Computed values

Q: What does evGW0@PBEsol give for monoclinic Al8N2AsP3Sb2 [No. 5] (at the lattice parameters of Ga8N2AsP3Sb2)?
A: The onset of strong absorption (10 per μm) is 2.549 eV, the reflectance at 589 nm is 30.07 %, the refractive index at 589 nm is 3.429, the extinction coefficient at 589 nm is 0.008, the refractive index at 193 nm is 1.812 and the extinction coefficient at 193 nm is 2.523.

Q: What does DFT (PBEsol) give for orthorhombic Ba-Au-Sn compound BaAuSn [No. 62]?
A: The density is 9.112 g/cm³, the mean distance to the nearest neighbour is 3.013 Å, the lattice constant a is 8.259 Å, the lattice constant b is 4.979 Å, the lattice constant c is 8.031 Å and the shortest distance from Au to another atom is 2.851 Å.

Q: What does DFT-LDA give for orthorhombic Au-In-Sn compound Au6InSn [No. 65] (+2.25% shear, axes [100] and [010])?
A: The calculated band gap is 0.0 eV.

Task: estimate the AM05 result for cubic cesium thallium ruthenium fluoride (CsTlRuF6) [No. 216].
Answer: calculated band gap 0.0 eV

Q: What does DFT (r2SCAN) give for tetragonal Ni-Pt-Cu compound NiPtCu6 [No. 129]?
A: The lattice constant a is 3.675 Å, the lattice constant c is 14.05 Å, the density is 11.11 g/cm³ and the mean distance to the nearest neighbour is 2.526 Å.

Q: What does optB88-vdW give for triclinic gallium niobate [No. 1] (P1 ordering, 62% unlike pairs) (remark: doubtful: it includes the strain energy of another functional's geometry)?
A: The formation energy is -2.6 eV/atom.

Task: estimate the BEEF-vdW result for tetragonal iron copper sulfide (FeCu4S5) [No. 82].
Answer: formation energy -0.3 eV/atom

Task: estimate the TPSS result for monoclinic Mn-Au compound Mn2Au5 [No. 12] (ISPIN = 1).
Answer: density of states within about 0.4 eV of the Fermi level 1.072 states/eV per atom

Task: estimate the DFT (r2SCAN) result for Ba2CoLiN [P4/mmm].
Answer: formation energy -0.2 eV/atom

Task: estimate the BEEF-vdW result for monoclinic hafnium zirconium vanadium telluride (HfZrVTe6) [No. 8] (remark: doubtful: it includes the strain energy of another functional's geometry).
Answer: formation energy -0.6 eV/atom

Task: estimate the DFT (r2SCAN) result for monoclinic PbSi4C5 [No. 8].
Answer: volume 12 Å³/atom

Q: What does HSE06+D3 give for rhombohedral titanium platinum sulfide (TiPt2S6) [No. 148]?
A: The calculated band gap is 1.8 eV.

Q: What does OFR2 give for Sc2AgLi [Cmcm]?
A: The density of states within about 0.2 eV of the Fermi level is 1.029 states/eV per atom.

Experimentally, InTaO4 (P2/c) has a volume of 11.98 Å³/atom (diffraction).
Task: estimate the PET-OMat-S (machine-learned potential) result for orthorhombic indium tantalate [No. 63].
Answer: volume 15 Å³/atom

Task: estimate the DFT (PBEsol) result for trigonal cobalt titanium silicide (Co3Ti2Si) [No. 164].
Answer: density 7.001 g/cm³, mean distance to the nearest neighbour 2.464 Å, lattice constant a 4.056 Å, lattice constant c 5.004 Å and mean distance from the Ti site to its 14 nearest neighbours 2.665 Å

Q: What does DFT (r2SCAN) give for monoclinic In8P3Sb5 [No. 8] (Cm ordering, 29% unlike pairs) (remark: doubtful: the gap is so narrow that the bands may be crossed or inverted)?
A: The calculated band gap is 0.1 eV.

Task: estimate the RPA@PBEsol result for trigonal calcium magnesium palladium silicide (CaMgPd2Si2) [No. 164] (remark: doubtful: it includes the strain energy of another functional's geometry).
Answer: formation energy -0.6 eV/atom

Q: What does DFT (PBEsol) give for Zn5S3Se2 [R3m]?
A: The electron effective mass is 0.14 m_e.

Measurements on InTe (Fm-3m) at ambient pressure find a volume of 29.22 Å³/atom (diffraction).
Q: What does rSCAN give for cubic indium monotelluride [No. 225] (at 1.5 gigapascals)?
A: The volume is 29 Å³/atom.

Task: estimate the SCAN result for tetragonal Rb2TeCl4Br2 [No. 139].
Answer: calculated band gap 2.5 eV

Task: estimate the hybrid DFT (HSE06) result for cubic sodium lithium cobalt hydride (Na2LiCoH6) [No. 225].
Answer: volume 9 Å³/atom

In the lab, AuCl3 (P21/c) at ambient pressure shows a volume of 26.81 Å³/atom (diffraction).
Task: estimate the PET-OMAD-S+D3(BJ) (machine-learned potential) result for monoclinic gold(III) chloride [No. 14] (at 4 gigapascals).
Answer: volume 20 Å³/atom

Q: What does HSE06+D3 give for CAtN [R3m] (on the lattice of CIN) (remark: doubtful)?
A: The hole mass (harmonic mean over directions) is 1.069 m_e.

Task: estimate the BEEF-vdW result for orthorhombic molybdenum diphosphide [No. 36] (at 12 gigapascals).
Answer: volume 14 Å³/atom

Q: What does rVV10 give for monoclinic SrGe3Te4 [No. 6]?
A: The calculated band gap is 0.7 eV.

Q: What does hybrid DFT (HSE06) give for tetragonal Fe-Ga-In compound Fe6GaIn [No. 123] (remark: doubtful: it relaxed to a cell whose proportions differ from the given one's by over 8%)?
A: The density of states within about 0.2 eV of the Fermi level is 0.325 states/eV per atom, the spin polarisation near the Fermi level is -33.53 %, the shear modulus (Hill average) is 51.04 GPa, the Young's modulus (Hill average) is 134.0 GPa, the elastic constant C11 is 172.2 GPa and the elastic constant C12 is 75.12 GPa.

Q: What does hybrid DFT (HSE06) give for beta-lithium nitride [No. 194] (+1.5% shear, axes [11-20] and [1-100])?
A: The electron effective mass is 0.35 m_e.

Task: estimate the MACE-MPA-0 (machine-learned potential) result for monoclinic YSeS [No. 8].
Answer: formation energy -1.6 eV/atom

Q: What does EAM (force field) give for hexagonal Ag-Al compound Ag5Al4 [No. 193]?
A: The bulk modulus is 87 GPa.

Q: What does hybrid DFT (HSE06) give for monoclinic W-Ir compound WIr2 [No. 12]?
A: The calculated band gap is 0.0 eV.

Q: What does spline MEAM (force field) give for α-titanium [No. 194] (biaxially strained by +1% in the (11-20) plane)?
A: The energy relative to the unstrained cell is 1.892 meV/atom and the mean in-plane stress, positive in tension is 1.739 GPa.

Task: estimate the GW (G₀W₀@PBE) result for C6H6BFO2 [P21/c] (+2% biaxial strain in the (010) plane, other dimensions held).
Answer: calculated smallest direct gap 6.491 eV